First-principles data

Formula; Space group; Case; measured; Method; Remark; Result
NaLiTa2O6; R3; -; -; GGA-PBE; doubtful; lattice constant c 13.89 Å
PbHfCO; P3m1; P = 1.5 GPa; -; rev-vdW-DF2; -; "lattice constant a 3.639 Å; lattice constant c 6.367 Å; density 9.409 g/cm³; mean distance to the nearest neighbour 2.154 Å; shortest distance from O to its first shell of neighbours 1.993 Å; longest distance from O to its first shell of neighbours 1.993 Å"
In4N3P; Pmm2; -; -; r²SCAN+D3(BJ); doubtful: it includes the strain energy of another functional's geometry; formation energy -0.11 eV per atom
CuAl3; Pm-3m; -; -; r²SCAN+D4; -; "density of states within about 0.2 eV of the Fermi level 0.342 states/eV per atom; mean Fermi velocity 12.48 10⁵ m/s; energy relative to the C2/m structure 17.93 meV/atom"
wurtzite AlN; P63mc; +2% uniaxial strain along [0001], other dimensions held; -; GGA-PBE; -; "mean distance to the nearest neighbour 1.911 Å; shortest distance from Al to its first shell of neighbours 1.911 Å; longest distance from Al to its first shell of neighbours 1.935 Å"
HfMoN2; P-3m1; -; -; r²SCAN+rVV10; -; mean Fermi velocity 4.124 10⁵ m/s
GeHfO4; Cmmm; -; -; GGA-PBEsol; -; mean electron effective mass 0.34 electron masses
NaBSe2; Cm; P = 5 GPa; -; PET-OMat-S (machine-learned potential); -; volume 19.9 Å³ per atom
ZrPt2NiGe4; Pm; +2% [010] uniaxial strain; -; GGA-PBE; -; volume 17.4 Å³ per atom
Cu2ScAlO4; C2/m; -; -; r²SCAN; -; mean electron effective mass 0.67 electron masses
NbAl5; P-3m1; -; -; GGA-PBEsol; -; density of states within about 0.4 eV of the Fermi level 0.476 states/eV per atom
SiC; Amm2; -; SiC (R3m): volume 10.36 Å³/atom (diffraction); GGA-PBE; -; volume 11.1 Å³ per atom